Computed values

compound	symmetry	system	theory	remark	result	measured
MnS2	Pnma	-	PBEsol	-	formation energy -0.6 eV per atom	MnS2 (Pa-3): formation enthalpy -210 kJ/mol, or -0.72 eV/atom (298 K, thermochemical tables)
IMg$_2$P	P3m1, trigonal	-	PET-MAD-S 1.6 (machine-learned potential)	without LO-TO splitting	highest zone-center phonon 318 cm⁻¹	-
B3N2P	P3m1	-	PBEsol	-	volume 8 Å³ per atom	-
Al$_3$As$_2$GaSb$_2$	Amm2, orthorhombic	-	PBE	-	volume 27 Å³ per atom	-
rhombohedral BaO$_3$Ti	-	-	TPSS	doubtful: it includes the strain energy of another functional's geometry	energy relative to the Amm2 structure -0.52 meV/atom	-
SrN2	I4/mmm	-	PBE	without LO-TO splitting	highest zone-center phonon 1536 cm⁻¹	-
F$_6$Li$_2$NbV	R3, rhombohedral	+3.38% [0001]/[11$\bar{2}$0] shear strain	GW (G₀W₀@PBE)	doubtful: the step to a band edge, which was taken from another method's bands, may not hold here	computed band gap 0.7 eV	-
NaP$_4$ScZn$_4$	P2/m, monoclinic	-	HSE06	-	computed band gap 0.7 eV	-
GeO$_4$Si	P$\bar{6}$m2, hexagonal	P = 4 GPa	r²SCAN	-	change in volume -2.667 %	-
GaN$_6$Sc$_4$Y	C2, monoclinic	-	PBEsol	-	computed smallest direct gap 1.257 eV	-
Hf2PdH2	I4/mmm	+3% biaxial strain in the (001) plane	revTPSS	-	density of states within about 0.2 eV of the Fermi level 0.643 states/eV per atom	-
Ba$_3$Mn$_2$MoO$_9$	P6$_3$/mmc, hexagonal	-	PBE+U	-	computed gap between filled and empty bands at the mesh's k-points, which can be wider than the band gap (0 if under 0.1 eV) 0.00 eV	-
Ag$_2$O$_2$Pb	C2/c, monoclinic	-2% uniaxial strain parallel to [100]	PBE	doubtful	hole mass (harmonic mean over directions) 0.974 m_e	-
Ca$_2$N$_3$V	C2/c, monoclinic	P = 6 GPa	PBE	-	computed band gap 1.8 eV	-
tetragonal BiClO	P4/nmm, tetragonal	+1% uniaxial strain parallel to [001]	MACE-MPA-0+D3(BJ) (machine-learned potential)	-	energy relative to the unstrained cell 0.216 meV/atom; uniaxial stress, positive in tension 0.363 GPa	-
Mo$_2$SSe$_3$	P$\bar{6}$m2, hexagonal	-	LDA	doubtful: it includes the strain energy of another functional's geometry	energy relative to the P3m1 order 0.996 meV/atom	-